compound; symmetry; system; method; volume [Å³ per atom]; experiment
RhAg2CsF6; #148; uniaxial [11-20] strain of +1.6%; r2SCAN+rVV10+SOC; 17; -
NaCN; Pnma; -; GGA-PBEsol; 26; -
Ga3ZnSc3Ge2; #189; -; GGA-PBEsol; 17; -
AuLaTe2; #58; -; r²SCAN; 35; -
Ga3InAs2Sb2; #160; +1.5% biaxial strain parallel to (11-20); PET-OMat-S (machine-learned potential); 29; -
ZnMg3SeTe3; #6; -; BEEF-vdW; 32; -
Pb4CdMgS2Se4; #8; -; PET-MAD-S 1.6 (machine-learned potential); 28; -
CaPdF6; #148; -; r²SCAN; 14; volume = 14.18 Å³/atom (diffraction)
TaW4Nb; Cmm2; -; vdW-DF2; 18; -
PbMg2SeS2; #12; -; MACE-MPA-0+D3(BJ) (machine-learned potential); 21; -
B3N2P; #119; -; PET-MAD-S 1.6 (machine-learned potential); 8; -
BiSb; R3m; -; HISS; 34; -
YNbO4; P2/c; +1.2% uniaxial strain along [100]; HSE06; 12; unstrained YNbO4 (C2/c): volume = 12.22 Å³/atom (diffraction)
ZnAgNi2; #123; under 6 GPa; vdW-DF2; 14; -
CaIn2Ga2; P-3m1; -; optB88-vdW; 26; -
Pb4SnS4Se; R-3m; +2% biaxial strain in the (0001) plane; GGA-PBEsol; 26; -